First-principles data

## Rh3Ru2 [C2/m]
r²SCAN results
bulk modulus: 303 GPa

## La3B2N4 [Immm]
r2SCAN+rVV10 results
bulk modulus: 148 GPa

## Co2InZr2 [P4/mbm]
r²SCAN results
bulk modulus: 122 GPa

## Ru2Sn3 [I-42m]
r²SCAN results
bulk modulus: 106 GPa

## AuEu3 [Pnma]
r²SCAN results
bulk modulus: 25 GPa

## Dy2InTe [Cmcm]
r²SCAN results
bulk modulus: 66 GPa

## Ir2OY6 [C2/m]
r²SCAN results
bulk modulus: 65 GPa

## Tb3GeSe2 [Immm]
r²SCAN results
bulk modulus: 78 GPa

## B5Na3O8S [P21/c]
r²SCAN results
bulk modulus: 41 GPa

## Cd11Te16Zn4Zr [I-42m]
r2SCAN+rVV10 results
bulk modulus: 44 GPa

## DyCo2Ge2 [I4/mmm]
r²SCAN results
bulk modulus: 126 GPa

## pyrochlore samarium stannate
r²SCAN results
bulk modulus: 185 GPa
measured: bulk modulus 193.8 GPa (powder, ultrasonic resonance)

## Gd2Cu2Tl [Cmmm]
r²SCAN results
bulk modulus: 70 GPa

## Se3Tb4Tl [I4/mmm]
r2SCAN+rVV10 results
bulk modulus: 78 GPa

## INi2Te4 [C2]
r2SCAN+rVV10 results
bulk modulus: 34 GPa

## OSb2Se2 [C2/m]
r2SCAN+D4 results
bulk modulus: 28 GPa

## V2Fe7 [P-3m1]
r²SCAN results
bulk modulus: 164 GPa

## Ta8Zn [I4/mmm]
r²SCAN results
bulk modulus: 192 GPa

## Cs2Li2TiO4 [P-1]
r²SCAN results
bulk modulus: 40 GPa

## AlCo4 [I4/m]
r²SCAN results
bulk modulus: 183 GPa

## GeNbSc [P4/nmm]
r²SCAN results
bulk modulus: 120 GPa

## IrW7Se16 [Amm2]
r2SCAN+rVV10 results
bulk modulus: 51 GPa

## Al7InO48Si16 [P1]
r2SCAN+rVV10 results
bulk modulus: 61 GPa

## Lu7O32VY8 [Cm]
r²SCAN results
bulk modulus: 167 GPa

## AgAlCdTe3 [Cc]
r2SCAN+rVV10 results
bulk modulus: 46 GPa

## Zr3IrN [Cmcm]
r²SCAN results
bulk modulus: 184 GPa

## O48Pb15ReTi16 [Cm]
r²SCAN results
bulk modulus: 71 GPa

## La3O3Se [C2/m]
r²SCAN results
bulk modulus: 79 GPa

## Al3Ge2O14SbSr3 [P321]
r²SCAN results
bulk modulus: 109 GPa

## double perovskite La2LiO6Re
r2SCAN+rVV10 results
bulk modulus: 111 GPa

## MnNa2O8S2 [C2/c]
r2SCAN+U results
bulk modulus: 46 GPa

## MnPt6W [P4/mmm]
r²SCAN results
bulk modulus: 247 GPa